[PET-OMat-S (machine-learned potential)] V6CoNi (Pm-3): volume = 13 Å3/atom
[GGA-PBEsol] Sn2ZrNbO6 (R3m): volume = 14 Å3/atom
[GGA-PBE] HfTaWC3 (C2/c): volume = 11 Å3/atom
[GGA-PBEsol] In2Ga3AlAs6 (P1) (remark: doubtful: it relaxed to a cell whose proportions differ from the given one's by over 8%): volume = 24 Å3/atom
[GGA-PBEsol] CsRbAgInI6 (F-43m): volume = 40 Å3/atom
[DFT-LDA] Ge2BiSb3Se8 (Cm): volume = 24 Å3/atom
[PET-OMat-S (machine-learned potential)] PbSi4C3Ge2 (R3m), pressurized to 8 GPa: volume = 15 Å3/atom
[MEAM (force field)] MnFe2Ni9 (Cmmm), at 9 GPa: volume = 11 Å3/atom
[GGA-PBEsol] K2TaNbO6 (Fm-3m), at 7.5 GPa: volume = 12 Å3/atom
[PET-OMAD-S (machine-learned potential)] Ba2ZrTiO6 (P4/mmm), pressurized to 16 GPa: volume = 12 Å3/atom
[r²SCAN] HfSnO4 (P4/mmm): volume = 11 Å3/atom
[GGA-PBEsol] Si5GeN8 (Cc): volume = 11 Å3/atom
[GGA-PBE] ilmenite TiFeO3: volume = 11 Å3/atom [experiment: volume = 10.53 Å³/atom (diffraction)]
[PBEsol+D3] CsGeI3 (R3m) (remark: doubtful: this method may have relaxed the cell to another structure than the given one): volume = 40 Å3/atom [experiment: volume = 42.79 Å³/atom (293 K, diffraction)]
[PET-MAD-S 1.6 (machine-learned potential)] CuIn3As2Se2 (P-4m2), +3% strain applied along the [110] axis: volume = 27 Å3/atom
[r²SCAN] lonsdaleite Ge: volume = 23 Å3/atom [experiment: Ge (Fd-3m): volume = 22.64 Å³/atom (298 K, diffraction)]
[DFT-LDA] Zn3Se2Te (Imm2): volume = 24 Å3/atom
[GGA-PBEsol] LaPb2TaO6 (Fm-3m): volume = 16 Å3/atom
[PET-OMAD-S (machine-learned potential)] Si2CGe (R3m): volume = 15 Å3/atom
[GGA-PBEsol] Fe2CoPdNi4 (Pmmm): volume = 11 Å3/atom
[PBE+U] Sr2Sn2VO6 (Cmce): volume = 16 Å3/atom
[GFN1-xTB (tight binding)] In4PAs2Sb (R3m), (0001) in-plane biaxial strain of -2.25%: volume = 28 Å3/atom
[PET-OMAD-S (machine-learned potential)] SrAuBi (P6_3/mmc): volume = 29 Å3/atom [experiment: volume = 28.80 Å³/atom (diffraction)]
[GGA-PBEsol] LaHg2 (P6/mmm): volume = 25 Å3/atom [experiment: volume = 25.83 Å³/atom (diffraction)]